Calculations on V₃Re₅ in P4/mmm, #123 with PBEsol yield a volume of 13.8 Å³ per atom.

Calculations on CaLa₂Ir in R3m, #160 (at 2 GPa) with HSE06 yield a volume of 35.4 Å³ per atom.

With PET-OMAD-S (machine-learned potential), we obtain for wurtzite cadmium sulphide (+1% uniaxial strain along [0001]) a volume of 24.8 Å³ per atom. Experiment gives unstrained CdS (P63mc) a volume of 25.12 Å³/atom (diffraction).

With HSE06, we obtain for Nb₃Ga₂ in P4/mbm, #127 a volume of 16.6 Å³ per atom. Experimentally, Nb3Ga2 (P4/mbm) has a volume of 16.77 Å³/atom (diffraction).

With r2SCAN, we obtain for WP2 in Cmc21 (-2% biaxial strain in the (100) plane) a volume of 14.4 Å³ per atom. Experiment gives unstrained WP2 (Cmc21) a volume of 14.64 Å³/atom (diffraction).

With PBEsol, we obtain for HfZr2Pd in P4/mmm a volume of 19.8 Å³ per atom.

Calculations on ordered In₂Sb₀.₅As₂.₅ in Imm2, #44 with HSE06 yield a volume of 29.8 Å³ per atom.

Calculations on Sr₂PoS in P4/mmm, #123 with PBEsol yield a volume of 33.0 Å³ per atom.

With PET-OMAD-S (machine-learned potential), we obtain for AuCu2Zn in I4/mmm a volume of 13.3 Å³ per atom.

Calculations on BaIn₂AgZn in I4mm, #107 with r2SCAN+D3(BJ)+SOC yield a volume of 25.4 Å³ per atom.

Calculations on BaAu₂SnTe₄ in I222, #23 with r2SCAN yield a volume of 35.6 Å³ per atom.

Calculations on 1T-vanadium ditelluride (-1.5% biaxial strain in the (0001) plane) with HSE06+D3(BJ) yield a volume of 23.5 Å³ per atom. Measurements on unstrained VTe2 (C2/m) find a volume of 24.47 Å³/atom (diffraction).

Calculations on Ti₂Nb₂CN₃ in Imm2, #44 with r2SCAN yield a volume of 10.3 Å³ per atom.

With r2SCAN, we obtain for BaSrFe2S6 in Fm-3m (remark: doubtful) a volume of 20.9 Å³ per atom.

With HSE06, we obtain for L12 ZrPt3 in Pm-3m a volume of 16.1 Å³ per atom. When it is measured, the volume is 15.88 Å³/atom (diffraction).

With r2SCAN, we obtain for BeZnTe₂ in I-42d, #122 a volume of 25.4 Å³ per atom.

Calculations on Ti₄PdAu in Cmmm, #65 with EAM (force field) (remark: doubtful: it relaxed to a cell whose proportions differ from the given one's by over 8%) yield a volume of 17.5 Å³ per atom.

With PBEsol, we obtain for TaW₃CN₃ in P3m1, #156 a volume of 12.1 Å³ per atom.

With PET-OMat-S (machine-learned potential), we obtain for La₃AuGa₂ in P4/mmm, #123 a volume of 26.9 Å³ per atom.

Calculations on ordered Sn₀.₂₅Ge₀.₇₅ in R-3m, #166 (+3% uniaxial strain along [11-20]) with HSE12 yield a volume of 26.1 Å³ per atom.

With PBEsol, we obtain for Ga3AsN2 in Cmc21 a volume of 14.3 Å³ per atom.

Calculations on Ca₃STe₂ in P-3m1, #164 with LDA yield a volume of 26.9 Å³ per atom.

Calculations on K₃As (potassium arsenide) in P6₃/mmc, #194 with PBEsol yield a volume of 36.5 Å³ per atom. Experiment gives it a volume of 36.99 Å³/atom (diffraction).

Calculations on MgZn₂Cl₆ in C2/m, #12 with HSE06+D3(BJ) yield a volume of 21.0 Å³ per atom.